| formula | symmetry | case | measured | method | remark | result |
|---|---|---|---|---|---|---|
| orthorhombic ordered Ga0.2Al0.8N | No. 44 | using the InAl4N5 cell parameters | - | DFT-HSE06 | - | calculated min. direct gap 4.280 eV |
| tetragonal copper gallium vanadium sulfide Cu2GaVS4 | No. 82 | - | - | DFT-r2SCAN | - | ΔHf -0.8 eV per atom |
| monoclinic copper metagermanate (CuGeO3) | No. 14 | - | CuGeO3 (Pmma): volume 11.98 Å³/atom (diffraction) | DFT-r2SCAN | - | cell volume per atom 10 Å^3/atom |
| La2Ag2ZnCd | P-3m1 | - | - | mBEEF | - | calculated electronic band gap 0.0 eV |
| tetragonal intermetallic MnFeZn2 | No. 139 | under 3 GPa pressure | - | r²SCAN+rVV10 | - | cell volume per atom 13 Å^3/atom |
| tetragonal HfV3CN3 | No. 123 | using the Ti3HfCN3 cell parameters | - | v2-sregTM | - | density of states within about 0.2 eV of the Fermi energy 0.853 states/eV per atom; spin polarization near the Fermi level 52.71 %; max. atomic spin moment ms 1.432 μB |
| orthorhombic intermetallic Sr2Pd2Al | No. 43 | (001) in-plane biaxial strain of +2%, no out-of-plane cell relaxation | - | PET-OMat-S (machine-learned potential) | - | total energy per atom referenced to zero strain 7.005 meV/atom; mean biaxial stress (tension positive) 2.120 GPa |
| rhombohedral scandium yttrium gallium nitride Sc2Y2GaN5 | No. 166 | using the Sc2In2GaN5 cell parameters | - | DFT-PBEsol | - | bulk modulus 244 GPa |
| rhombohedral Bi2CaSiO6 | No. 146 | - | - | DFT-HSE06 | - | calculated electronic band gap 4.0 eV |
| tetragonal intermetallic ScPd8 | No. 139 | - | - | SCAN | - | density of states within about 0.2 eV of the Fermi energy 1.029 states/eV per atom |
| monoclinic lead selenide Pb5Se6 | No. 12 | - | - | DFT-r2SCAN | - | mean distance between the lead site and the 6 closest atoms 3.014 angstrom |
| orthorhombic intermetallic RuCo4Cu3 | No. 47 | - | - | DFT-r2SCAN | - | magnetic moment 1.2 μB/atom |
| trigonal chromium palladium telluride Cr2PdTe6 | No. 162 | [11-20] axis strained uniaxially by -0.5% | - | PBEsol+DMFT | - | largest screened d-shell local moment in the paramagnetic phase 3.124 μB; maximum short-time (τ = 0) d-shell moment 3.384 μB |
| tetragonal iron nickel arsenide FeNi5As | No. 123 | under 5 GPa pressure | - | PET-OMat-S (machine-learned potential) | - | cell volume per atom 12 Å^3/atom |
| tetragonal lead cadmium selenide Pb3CdSe4 | No. 139 | ordered I4/mmm structure | - | GFN1-xTB (tight binding) | - | cell volume per atom 26 Å^3/atom |
| rhombohedral MoH3F3 | No. 160 | under 4 GPa pressure | - | MACE-MPA-0+D3(BJ) (machine-learned potential) | doubtful: it relaxed to a cell whose proportions differ from the given one's by over 8% | cell volume per atom 8 Å^3/atom |
| tetragonal intermetallic Hf2ZnAl | No. 123 | - | - | SOGGA | - | ΔHf -0.3 eV per atom |
| orthorhombic zirconium trisulphide (ZrS3) | No. 63 | - | - | rev-vdW-DF2 | - | electron effective mass m* 0.74 m_e |
| orthorhombic CClN | No. 59 | - | volume 21.63 Å³/atom (diffraction) | HSE06+D3 | - | cell volume per atom 22 Å^3/atom |
| tetragonal intermetallic MnFeNi4Ga2 | No. 123 | [001] axis strained uniaxially by +1% | - | AM05 | - | magnetic moment 0.9 μB/atom |
| orthorhombic intermetallic CaMg2Pt | No. 63 | - | - | DFT-r2SCAN | - | cell volume per atom 23 Å^3/atom |
| Fe3Si2 | R-3m | -2.25% biaxial strain in the (0001) plane, other dimensions held | - | OFR2 | - | magnetic moment 1.0 μB/atom |
| tetragonal indium bismuth sulfide In2BiS | No. 123 | - | - | PET-OMat-S (machine-learned potential) | - | arithmetic mean of the Voigt and Reuss shear moduli 20.31 GPa; VRH-averaged elastic modulus E 53.61 GPa; C11 75.82 GPa; C12 57.11 GPa; C13 17.16 GPa; C33 112.2 GPa |
| rhombohedral chromium vanadium fluoride CrVF6 | No. 148 | - | - | PBEsol+U | - | cell volume per atom 12 Å^3/atom |
| rhombohedral intermetallic Ti3NbCu3 | No. 160 | - | - | DFT-PBEsol | - | ΔHf 0.1 eV per atom |
| AlHf2NbO8 | I-4m2 | -2.4% biaxial strain in the (001) plane, other dimensions held | - | DFT-HSE06 | - | onset energy of strong light absorption (abs. coeff. 10/μm) 5.696 eV; optical reflectivity at a wavelength of 589 nm 11.07 %; refractive index at 589 nm 1.997; optical extinction coefficient at a wavelength of 589 nm 0.000; refractive index at 193 nm 2.487; optical extinction coefficient at a wavelength of 193 nm 0.381 |
| monoclinic SiGe2N4 | No. 11 | - | - | DFT-r2SCAN | - | cell volume per atom 12 Å^3/atom |
| rhombohedral Zn4MgSe2Te3 | No. 160 | - | - | SG4 | - | calculated electronic band gap 0.6 eV |
| tetragonal intermetallic FePt6Ag | No. 123 | - | - | PBEsol+DMFT | - | largest screened d-shell local moment in the paramagnetic phase 2.893 μB; maximum short-time (τ = 0) d-shell moment 3.040 μB |
| FeCo3Ge | Cmcm | - | - | DFT-r2SCAN | - | density of states within about 0.2 eV of the Fermi energy 0.527 states/eV per atom; spin polarization near the Fermi level -37.91 %; max. atomic spin moment ms 3.049 μB |
| orthorhombic MnLiSbO | No. 51 | using the LiMnAsO cell parameters | - | DFT-HSE06 | - | calculated electronic band gap 0.0 eV |
| tetragonal HfGeN2O | No. 107 | - | - | DFT-PBEsol | - | cell volume per atom 15 Å^3/atom |